Simulation summary

## hexagonal MoReS₄ [P-6m2, No. 187]
LDA results
mean density of states in a window of roughly ±0.2 eV centred on EF: 0.616 states/eV per atom
largest atomic spin magnetic moment: 0.000 μ_B

## tetragonal LaIn₆ [P4/nbm, No. 125]
PBE+D3(BJ) results
remark: doubtful: it includes the strain energy of another functional's geometry
ΔHf: -0.2 eV per atom

## rhombohedral Pb₂ZrSnO₆ [R3m, No. 160], at 7.5 GPa
LDA results
electron effective mass m*: 0.32 m_0

## Th3Al2 [P4/mbm], +3% biaxial strain in the (001) plane
PET-MAD-S 1.6 (machine-learned potential) results
cell volume per atom: 28 Å3/atom

## trigonal CuZn₅Te₆ [P3m1, No. 156]
PBEsol results
mean density of states in a window of roughly ±0.4 eV centred on EF: 0.232 states/eV per atom

## monoclinic CuGaTe₂ [C2/m, No. 12], on the lattice of CuInTe2
optB88-vdW results
mean density of states in a window of roughly ±0.2 eV centred on EF: 0.713 states/eV per atom
⟨vF⟩: 5.708 10⁵ m/s

## Ge2SbInTe5 [P3m1]
HSEsol results
computed E_gap: 0.4 eV

## Cu2ZnSnS4 [I-42m], +1.6% biaxial strain in the (001) plane, other dimensions held
PBE results
⟨dNN⟩: 2.372 Å
shortest Zn–X distance (X in the first shell): 2.403 Å
longest Zn bond length in the first coordination shell: 2.403 Å

## fcc La [Fm-3m]
LDA results
mean density of states in a window of roughly ±0.2 eV centred on EF: 1.796 states/eV per atom
⟨vF⟩: 4.642 10⁵ m/s

## rhombohedral Nb₂CSi [R-3m, No. 166]
PBE results
mean density of states in a window of roughly ±0.2 eV centred on EF: 0.682 states/eV per atom
⟨vF⟩: 4.681 10⁵ m/s

## WCr2B3 [Cmcm]
PBEsol results
ΔHf: -0.5 eV per atom

## monoclinic HfZrO₄ [Pc, No. 7], +1% biaxial strain in the (010) plane
PBEsol results
cell volume per atom: 12 Å3/atom

## rhombohedral CoNi₄Si₁₀ [R-3m, No. 166]
MACE-MPA-0 (machine-learned potential) results
remark: without LO-TO splitting
highest optical phonon frequency at Γ: 345 cm^-1

## trigonal SiGe [P3m1, No. 156], +2% biaxial strain in the (0001) plane
Tersoff (force field) results
remark: without LO-TO splitting
highest optical phonon frequency at Γ: 494 cm^-1
measured: Si0.5Ge0.5 (diamond-type random alloy, Fd-3m): highest zone-centre phonon = 490 cm⁻¹ (film, 300 K, Raman scattering)

## monoclinic W₄Se₇Te [Cm, No. 8]
PBE+D3(BJ) results
lattice parameter a: 26.54 Å
lattice parameter b: 3.308 Å
lattice parameter c: 5.723 Å
density ρ: 9.584 g/cm³
⟨dNN⟩: 2.551 Å
lattice angle β of the conventional cell: 102.4 °

## trigonal Mo₄S₂SeTe₅ [P3m1, No. 156]
rev-vdW-DF2 results
lattice parameter a: 3.410 Å
lattice parameter c: 27.00 Å
density ρ: 7.115 g/cm³
⟨dNN⟩: 2.602 Å

## cubic NiFeCr₄S₈ [F-43m, No. 216]
PBEsol results
remark: not the ground state
cell volume per atom: 16 Å3/atom

## PbGeTi2O6 [P4/mmm]
PBEsol results
hole effective mass (harmonic mean over directions): 0.415 m_0

## tetragonal ReMoO₆ [P4/mmm, No. 123]
PBEsol results
density ρ: 5.824 g/cm³
⟨dNN⟩: 1.879 Å
lattice parameter a: 3.776 Å
lattice parameter c: 7.562 Å
average of the 6 shortest interatomic distances from the Re site: 1.880 Å

## trigonal NiCo₂Sn₂ [P3m1, No. 156]
PBE results
mean density of states in a window of roughly ±0.2 eV centred on EF: 1.092 states/eV per atom

## orthorhombic PtNi₃Si₄ [Pmc2₁, No. 26]
LDA results
computed E_gap: 0.0 eV

## cubic AlIn₃P₄ [P-43m, No. 215], -1% uniaxial strain along [110]
PBEsol results
density ρ: 4.300 g/cm³
⟨dNN⟩: 2.440 Å
shortest In–X distance (X in the first shell): 2.530 Å
longest In bond length in the first coordination shell: 2.536 Å
average Poisson strain: 0.279 %

## tetragonal Ba₂TaSnO₆ [P4/mmm, No. 123], +4.5% biaxial strain in the (001) plane
PBE results
remark: doubtful
mean density of states in a window of roughly ±0.4 eV centred on EF: 0.177 states/eV per atom

## HgZnSSe [R3m]
HSE06@PBE results
computed E_gap: 1.0 eV

## tetragonal Sr₂HfSnO₆ [P4/mmm, No. 123]
r2SCAN results
cell volume per atom: 14 Å3/atom

## tetragonal Fe₃Pt₂Pd₃ [P-4m2, No. 115]
PBE results
density ρ: 12.68 g/cm³
⟨dNN⟩: 2.707 Å
lattice parameter a: 3.850 Å
lattice parameter c: 7.752 Å
average of the 12 shortest interatomic distances from the Pd site: 2.732 Å

## rocksalt HgTe [Fm-3m, No. 225]
PBEsol results
elastic constant C44: 15.97 GPa
Poisson's ratio (Voigt–Reuss–Hill average): 0.343
speed of sound (longitudinal, polycrystalline): 2.975 km s⁻¹
isotropic aggregate VS: 1.456 km s⁻¹
θD from elastic constants: 162.3 K
measured: HgTe (F-43m): Poisson's ratio = 0.344 (isotropic average of measured elastic constants), longitudinal speed of sound = 2.76 km/s (298 K), Debye temperature = 147.5 K

## WIrO4 [P-421m]
PBE results
mean density of states in a window of roughly ±0.4 eV centred on EF: 0.465 states/eV per atom

## monoclinic Sc₂GaAl₃N₆ [C2/m, No. 12]
PBE results
hole effective mass (harmonic mean over directions): 0.432 m_0

## 3R-MoS₂ [R3m, No. 160], +1.5% biaxial strain in the (0001) plane
MACE-MPA-0+D3(BJ) (machine-learned potential) results
cell volume per atom: 18 Å3/atom
measured: unstrained MoS2 (R3m): volume = 17.61 Å³/atom (diffraction)

## cuprite (Cu₂O), +2.4% biaxial strain in the (111) plane
rigid-ion Morse (force field) results
E_strain: 5.314 meV/atom
half-trace of the in-plane stress tensor (compression negative): 2.969 GPa

## orthorhombic K₄Li₂AsP [Amm2, No. 38], +3% biaxial strain in the (001) plane
PET-OMAD-S+D3(BJ) (machine-learned potential) results
cell volume per atom: 28 Å3/atom